Q: What does LAK give for cubic terbium nitride (Fm-3m, no. 225)?
A: The isotropic shear modulus is 123 GPa, the isotropic Young's modulus is 295 GPa, the isotropic Poisson's ratio is 0.201, the elastic constant C11 is 322 GPa, the elastic constant C12 is 85.6 GPa and the elastic constant C13 is 85.6 GPa.

Task: estimate the RPBE result for hcp cadmium.
Answer: volume 24 Å³ per atom
In the lab, it shows a volume of 21.59 Å³/atom (diffraction).

Task: estimate the HSE06 result for monoclinic titanium trisulfide (P2_1/m, no. 11).
Answer: theoretical band gap 1.0 eV
Measurements on it find an optical gap of 1.0 eV (rounded literature value).

Q: What does MS2 give for YNiGe3 (Cmmm)?
A: The energy of formation is -0.6 eV per atom.

Task: estimate the PET-OMat (a learned potential that was trained on PBE), at its own relaxed structure and not DFT's result for polydymite (trinickel tetrasulfide).
Answer: energy of formation -0.4 eV per atom
In the lab, Ni3S4 (Fd-3m) shows a formation enthalpy of -301.2 kJ/mol, or -0.446 eV/atom (298 K).

Task: estimate the HSE06+D3 result for zircon-type holmium orthovanadate.
Answer: volume 13 Å³ per atom
Experiment gives HoVO4 (I41/amd) a volume of 13.30 Å³/atom (diffraction).

Q: What does optB86b-vdW give for monoclinic zirconium trisulfide (P2_1/m, no. 11) (remark: without LO-TO splitting)?
A: The top optical phonon is 506 cm⁻¹.
In the lab, ZrS3 (P21/m) shows a highest zone-centre phonon of 527 cm⁻¹ (298 K, Ag mode, Raman).

Task: estimate the HSE06+D3 result for orthorhombic Pb4V2O4(Se2O5)(SeO3)4 (Fdd2, no. 43).
Answer: volume 15 Å³ per atom
Experimentally, it has a volume of 15.07 Å³/atom (296 K, diffraction).

Q: What does r²SCAN+D4 give for monoclinic rubidium tetrachloroaurate (C2/c, no. 15)?
A: The volume is 29 Å³ per atom.
As measured, it has a volume of 29.33 Å³/atom (diffraction).

Q: What does LDA give for LaNiO2 (P4/mmm)?
A: The volume is 12 Å³ per atom.

Q: What does optB86b-vdW give for tetragonal LaCoGe3 (I4mm, no. 107)?
A: The volume is 19 Å³ per atom.
Experimentally, it has a volume of 18.67 Å³/atom (diffraction).

Q: What does r²SCANh give for diopside (calcium magnesium metasilicate) (C2/c, no. 15)?
A: The volume is 11 Å³ per atom.
Experimentally, CaMgSi2O6 (C2/c) has a volume of 10.98 Å³/atom (diffraction).